Calculations on Xe in #194 (-3.6% biaxial strain in the (0001) plane) with HSE06+D3 yield an atomic volume of 68.2 Å^3/atom.
Calculations on CrRu4 in #87 with SevenNet-l3i5 (machine-learned potential) yield a min. optical phonon freq. at Γ (imag. as negative) of 118.3 cm^-1.
With revM11, we obtain for Ag2AlBiO4 in #10 a calculated minimum direct energy gap of 7.759 eV.
Calculations on La3Pd4Cu4 in #71 (+1.5% uniaxial strain along [100]) with BEEF-vdW yield a calculated band gap Eg of 0.00 eV.
Calculations on hexagonal Ni2Si with PBEsol yield an atomic volume of 10.6 Å^3/atom. When it is measured, the volume is 10.51 Å³/atom (diffraction).
Calculations on Co5Ga3 in #65 with PBEsol+DMFT yield a highest long-lived on-site d-electron moment in the paramagnetic (PM) phase of 1.710 μB, a largest instantaneous d-shell moment m_inst of 1.914 μB and a quasiparticle mass enhancement 1/Z of 3.098.
With r2SCAN, we obtain for CuMnO2 in #2 an atomic volume of 11.5 Å^3/atom. As measured, CuMnO2 (C2/m) has a volume of 11.38 Å³/atom (diffraction).
Calculations on MgPtGa in #187 with LDA yield an atomic volume of 15.8 Å^3/atom.
With RPA@r2SCAN, we obtain for CaPbGe2O6 in #225 an enthalpy of formation of -1.98 eV per atom.
With PBEsol, we obtain for Bi2Ir2O7 in Fd-3m (-1.6% uniaxial strain along [111]) a density of states within about 0.4 eV of the Fermi energy of 0.337 states/eV per atom, an E_strain of 2.425 meV per atom and a σ (uniaxial, tension positive) of -3.861 GPa.
Calculations on YPtNi3Pd in #74 with r2SCAN yield an atomic volume of 15.1 Å^3/atom.
Calculations on V2Cu3 in #139 with MACE-MPA-0 (machine-learned potential) yield a min. optical phonon freq. at Γ (imag. as negative) of 98.19 cm^-1.
With LDA, we obtain for TaWCo3Cu in #160 (remark: doubtful: the result may owe much to the strain of another method's geometry) a density of states within about 0.2 eV of the Fermi energy of 1.606 states/eV per atom, a spin polarisation in the vicinity of the Fermi level of -6.54 % and a maximum atom-resolved spin moment of 0.234 μB.
With PBEsol, we obtain for CaMgV2O7 in #5 a min. optical phonon freq. at Γ (imag. as negative) of 86.09 cm^-1, a mean electronic dielectric constant ε∞ of 3.903 and a long-wavelength refractive index n∞ averaged over polarisation directions of 1.976.
Calculations on MgZrSe2 in P63/mmc with r2SCAN yield an enthalpy of formation of -1.44 eV per atom.
With PBEsol, we obtain for LaGdBiO2 in #123 an enthalpy of formation of -2.74 eV per atom.